Simulation summary

According to GGA-PBE, SrCaSn2O6 (P4/mmm) has a cell volume per atom of 14 A^3/atom.
According to GGA-PBEsol, RuCuAl₄ (P2₁/m) (+1.5% uniaxial strain along [001]) has a cell volume per atom of 16 A^3/atom.
According to GGA-PBE, CsCl-type YRh has a cell volume per atom of 20 A^3/atom. Experimentally, it has a volume of 19.77 Å³/atom (diffraction).
At the MACE-MPA-0 (machine-learned potential) level, SiWO₅ (Amm2) shows a cell volume per atom of 12 A^3/atom.
According to PET-OMat-S (machine-learned potential), Ru₃RhAl₄ (Im3̄m) has a cell volume per atom of 14 A^3/atom.
According to PET-OMat-S (machine-learned potential), La₂GaAl₂As (Imm2) (+1.6% biaxial strain in the (001) plane) has a cell volume per atom of 24 A^3/atom.
At the PET-OMat-S (machine-learned potential) level, 10H-zinc(II) sulfide (P6₃mc) shows a cell volume per atom of 20 A^3/atom. In the lab, it shows a volume of 19.76 Å³/atom (10-layer polytype, diffraction).
According to PET-OMat-S (machine-learned potential), Hg₅S₂Se₂Te (I4̄m2) (Imm2 order with 57% unlike pairs) has a cell volume per atom of 30 A^3/atom.
According to r2SCAN+rVV10, Ca₂SnGeF₈ (P4mm) (at 2 GPa) has a cell volume per atom of 13 A^3/atom.
According to MACE-MPA-0 (machine-learned potential), CoNi (Fd-3m) has a cell volume per atom of 11 A^3/atom.
According to r²SCAN, La₂Fe₃AuSi₄ (P4̄m2) (remark: not the ground state; doubtful) has a cell volume per atom of 18 A^3/atom.
According to GGA-PBEsol, ScNbMnCo (P4mm) has a cell volume per atom of 14 A^3/atom.
At the SevenNet-0 (machine-learned potential) level, Zn₂SeTe (R3m) shows a cell volume per atom of 27 A^3/atom.
At the GGA-PBEsol level, MgPbF6 (P4/mmm) (at 6 GPa) shows a cell volume per atom of 16 A^3/atom. In experiments on MgPbF6 (R-3) at ambient pressure, the volume is 13.88 Å³/atom (diffraction).
According to PET-MAD-S 1.6 (machine-learned potential), Ti2SiGe (Pmma) (+4.5% biaxial strain in the (100) plane) (remark: doubtful: it relaxed to a cell whose proportions differ from the given one's by over 8%) has a cell volume per atom of 18 A^3/atom.
At the SevenNet-l3i5 (machine-learned potential) level, Ce₃ZrO₈ (P4/mmm) shows a cell volume per atom of 13 A^3/atom.